First-principles data

Compound & Symmetry & System & experiment & Functional & Remark & Theoretical band gap E$_g$ [eV] \\
\hline
Nb$_4$Sr$_2$Ba$_3$O$_{15}$ & No. 156 & - & - & GGA-PBEsol & - & 2.67 \\
Mn$_4$C$_3$O & No. 65 & - & - & HSE & - & 0.00 \\
SnPt$_2$U & No. 194 & +0.8% equibiaxial strain in (0001) & unstrained SnPt2U (ZrPt2Al type, P63/mmc): band gap = 0 eV (a metal, no gap) & PBEsol+SOC & doubtful & 0.00 \\
Rh2O3(II)-type Fe2O3 & Pbcn & +1% uniaxial strain along [100] & unstrained Fe2O3 (hematite (corundum type), R-3c): band gap = 2.0 eV (literature experiment) & HSE & - & 2.22 \\
AsTe$_2$ & No. 12 & - & - & SCAN+rVV10 & doubtful: the k-points may have missed a band edge, or a crossing of bands & 0.20 \\
RhThAs & No. 216 & - & - & M06-HF & - & 5.34 \\
W2Co3PtNi2 & Pmm2 & on the lattice of Fe2Co3PtNi2 & - & HSE12s & - & 0.00 \\
Mg$_2$Ba$_2$As$_2$O & No. 139 & - & - & HSE & - & 0.96 \\
Cd$_2$FeSeTe$_2$ & No. 12 & - & - & HSE & - & 0.00 \\
Al$_2$InMn & No. 139 & - & - & HSE12s & - & 0.00 \\
PdMg$_2$O$_3$ & No. 71 & [100], [010] shear strain component = +6.75% & - & vdW-DF & - & 0.00 \\
Si$_6$H$_{16}$O$_4$P$_2$ & No. 2 & - & - & DD-RSH-CAM & - & 5.96 \\
NiPdCoFe$_3$ & No. 156 & - & - & HSE & - & 0.00 \\
PbSnS2 & Amm2 & - & PbSnS2 (Pnma): optical gap = 1.05 eV & HISS & - & 1.20 \\
Ni$_2$NbMg & No. 225 & - & - & HISS & - & 0.00 \\
Zn$_2$HgMgTeSe$_3$ & No. 8 & +1.5% equibiaxial strain in (001) & - & HSE & - & 1.74 \\
TaRuFeIn & F-43m & - & - & HSE & - & 1.16 \\
CaF2 & P63/mmc & at 12 GPa & CaF2 (Fm-3m) at ambient pressure: band gap = 11.8 eV & r²SCAN & - & 7.11 \\
MnRb$_2$F$_6$ & No. 186 & spin-polarized, FM & - & GGA-PBEsol & - & 2.56 \\
titanite-type CaGe$_2$O$_5$ & No. 15 & [100], [010] shear strain component = +3.6% & - & HSE & - & 4.62 \\
CaAu4Sb2 & R-3m & - & - & HSE & - & 0.00 \\
Cr$_3$S$_4$ & No. 148 & - & - & rSCAN & - & 0.00 \\
HgCN$_2$ & No. 14 & -0.5% equibiaxial strain in (001) & - & DFT-LDA & - & 1.87 \\
BiSe2 & C2/m & +1.5% biaxial strain in the (001) plane & - & HSE06+D3(BJ) & - & 1.25 \\